{"compound": "Sr2TiPbO6", "space_group": "Amm2, no. 38", "system": "at a pressure of 9 GPa", "method": "PBE", "hole effective mass (harmonic mean over directions) [m₀]": 1.038}
{"compound": "Mn3GeO5", "space_group": "P-421m", "method": "PBE+U", "magnetic moment per atom [μ_B/atom]": 0.0}
{"compound": "W2PtSi3", "space_group": "Cm, no. 8", "system": "lattice parameters set to W2GeSi3 values", "method": "WC", "N(E) within ~0.2 eV of E_F [states/eV per atom]": 0.469}
{"compound": "LiAsVO4", "space_group": "Cmcm, no. 63", "method": "PBE+U", "average volume per atom [Å3/atom]": 11}
{"compound": "MgZn2O3", "space_group": "Imm2, no. 44", "system": "+3% equibiaxial strain in (001), other strain components zero", "method": "PBE", "static ε_r": 10}
{"compound": "YVO3", "space_group": "Imma", "system": "+1% uniaxial strain along [010]", "method": "PBE", "N(E) within ~0.2 eV of E_F [states/eV per atom]": 0.523, "spin polarization near the Fermi level [%]": 99.98, "largest on-site spin moment [Bohr magnetons]": 1.772, "observed": "unstrained YVO3 (low-temperature perovskite phase (below 75 K), Pnma): ordered moment = 1.72 μB (single crystal, for V, neutron diffraction magnetic refinement)"}
{"compound": "WTe2", "space_group": "Pmn21", "method": "LDA", "N(E) within ~0.4 eV of E_F [states/eV per atom]": 0.280}
{"compound": "KNi2In9", "space_group": "P6/mmm, no. 191", "system": "(11-20) biaxial strain, ε = +2%", "method": "PBEsol", "N(E) within ~0.4 eV of E_F [states/eV per atom]": 0.347, "E(ε) − E(0) [meV/atom]": 4.904, "average in-plane normal stress (+ tensile, − compressive) [GPa]": 1.658}